DFT (r2SCAN) gives hexagonal CoPd5 [P-62m, hexagonal] (remark: doubtful: the run may have ended in a false, metastable or unconverged electronic or spin state; without LO-TO splitting) a highest zone-center phonon frequency of 191 cm⁻¹. DFT-PBEsol predicts that trigonal MoSiC2 [P3m1, trigonal] (remark: without LO-TO splitting) has a highest zone-center phonon frequency of 804 cm⁻¹. DFT-PBEsol predicts that cubic ZnIr2Se4 [Fd-3m, cubic] (remark: without LO-TO splitting) has a highest zone-center phonon frequency of 256 cm⁻¹. DFT-PBEsol gives orthorhombic In3AlAs2Sb2 [Cmm2, orthorhombic] (-0.5% strain applied along the [010] axis) (remark: without LO-TO splitting) a highest zone-center phonon frequency of 307 cm⁻¹. DFT-PBEsol predicts that orthorhombic NbRuPtCu [Pmmm, orthorhombic] (remark: without LO-TO splitting) has a highest zone-center phonon frequency of 222 cm⁻¹. DFT (r2SCAN) gives InSb-IV [Cmcm] (+2.4% uniaxial strain along [100]) (remark: without LO-TO splitting) a highest zone-center phonon frequency of 164 cm⁻¹. In the lab, unstrained InSb (zincblende, F-43m) shows a highest zone-centre phonon of 179.6 cm⁻¹ (300 K, polarized micro-Raman). hybrid DFT (HSE06) gives tetragonal TiPtRu2 [P4/mmm, tetragonal] (remark: without LO-TO splitting) a highest zone-center phonon frequency of 213 cm⁻¹. PET-OMAD-S (machine-learned potential) predicts that RbBaSb [F-43m] (remark: without LO-TO splitting) has a highest zone-center phonon frequency of 95 cm⁻¹. DFT-PBEsol predicts that tetragonal CdZnSnSe4 [I-4, tetragonal] (remark: without LO-TO splitting) has a highest zone-center phonon frequency of 238 cm⁻¹. hybrid DFT (HSE06) predicts that trigonal In3Sb2 [P-3m1, trigonal] (remark: without LO-TO splitting) has a highest zone-center phonon frequency of 132 cm⁻¹. hybrid DFT (HSE06) gives B1 ZnO (+0.5% strain applied along the [001] axis) (remark: without LO-TO splitting) a highest zone-center phonon frequency of 242 cm⁻¹. In the lab, unstrained ZnO (P63mc) shows a highest zone-centre phonon of 551.7 cm⁻¹ (single crystal, 10 K, inelastic neutron scattering). DFT (r2SCAN) gives tetragonal YSc2InN4 [P4/mmm, tetragonal] (+1% equibiaxial strain in (001)) (remark: without LO-TO splitting) a highest zone-center phonon frequency of 542 cm⁻¹.